Computed values

[DFT-r2SCAN] YAP (AlYO3): bulk modulus B0 = 210 GPa; vs lab value: bulk modulus = 192 GPa (GdFeO3-type perovskite, isothermal, from high-pressure compression)
[DFT-r2SCAN] PdO2 (space group Fd-3m): modulus of elasticity in shear = 47 GPa, Young's modulus E = 120 GPa
[DFT-r2SCAN] Bi3CaGe3As5O24 (space group P3): net spin moment = 0.00 Bohr magnetons per atom
[DFT-r2SCAN] PbPd2Pm (space group Fm-3m): formation enthalpy = -0.71 eV atom⁻¹
[strained cells' stresses (r²SCAN+rVV10)] ZnCdSb2 (space group P212121), temperature: 300, bands: hse06, carriers: electrons, doping: 19: longitudinal elastic constant supplied to AMSET = 87 GPa
[strained cells' stresses (r²SCAN+rVV10)] In4Bi2S9 (space group P21/m): longitudinal elastic constant supplied to AMSET = 67 GPa
[DFT-r2SCAN] Cs6MgTl6Sn6 (space group R-3): crystal density = 5.78 g/cc, formation energy ΔEcp relative to the most competing phases = 29 meV/atom, E_coh = 2.25 eV atom⁻¹
[Meep, on PBEsol] AlMoSi (space group P3112), gap: HSE06, wavelength: 365, period: 100, width: 30, height: 150: wire-grid extinction ratio (ER) at λ = 365 nm = 64.7 dB, wire grid polarizer transmission (365 nm) = 58 %
[DFT-r2SCAN] AlSi4C4N (space group Pmn21): mean atomic volume = 10.4 Å³ per atom
[DFT-r2SCAN] ScMg4O5 (space group R-3m): reflectance difference between polarizations at 555 nm = 23 points
[DFT-r2SCAN] Cr2V2SiB6(010) surface (space group Cmmm), spin-paired calculation: E_surf = 1.89 J/m2
[DFT-r2SCAN] Zr2CS MAX phase: r2SCAN electron-phonon resistivity at 300 K in the lowest-resistivity direction, including any SOC correction = 13.40 micro-ohm cm
[r²SCAN+U] Cu3CoRh2O6 (space group C2/m): net spin moment = 0.00 Bohr magnetons per atom
[DFT-r2SCAN] TaO2Br (space group P4/mmm): static k value = 33.2
[DFT-r2SCAN] AlPd2Sr2 (space group Immm): mean atomic volume = 24.7 Å³ per atom; vs lab value: AlPd2Sr2 (Fdd2): volume = 24.52 Å³/atom (293 K, diffraction)
[r²SCAN+U] olivine NiLiPO4(011) surface: E_surf = 1.00 J/m2
[r²SCAN+U] NiBa3O4 (space group Pmmm): crystal density = 6.27 g/cc, formation energy ΔEcp relative to the most competing phases = 35 meV/atom
[Boltzmann equation in r²SCAN] Rb4SnO4 (space group P212121), temperature: 300: isotropic average of the lattice thermal conductivity at 300 K at the r2SCAN level = 0.49 W/(m·K), 300 K lattice thermal conductivity (LTC) in the lowest-κ direction from r2SCAN Boltzmann transport calculations = 0.47 W/(m·K), ratio of largest to smallest principal lattice thermal conductivity at 300 K from the phonon Boltzmann equation at the r²SCAN level = 1.12, average phonon broadening relative to mode frequency at 300 K from the BTE with the r2SCAN functional = 7.80 %, wave-like tunneling fraction of the lattice thermal conductivity at 300 K from the Boltzmann transport equation with r2SCAN = 60.00 %
[r²SCAN+rVV10] HfOS (space group Pnma): calculated bandgap energy = 2.68 eV
[DFT-r2SCAN] Al3Ir2 (space group I4/mmm) (remark: the magnetic order is undecided): maximum on-site magnetic moment = 0.33 μ_B, magnetic polarization J = 0.00 T, unsigned degree of spin polarisation at EF = 0.00 %, magnetic energy difference ΔE = E_other − EFM (lowest-energy other order) = -1 meV per magnetic atom
[DFT-r2SCAN] Ca2N (space group R-3m): electrical resistivity at 300 K = 9.8 micro-ohm cm
[r²SCAN+rVV10] DyInI3Br (space group P21/c): mean atomic volume = 40.0 Å³ per atom
[r²SCAN+rVV10, for the best-conducting or the mean polarisation] InTe (space group Fm-3m): ħω at interband Im ε = 1 (best-conducting or mean polarization) = 1.74 eV, Epl of the lowest plasmon mode (best-conducting or average polarization) = 1.63 eV
[DFT-r2SCAN] η-Mn3N2: modulus of elasticity in shear = 93 GPa, Young's modulus E = 229 GPa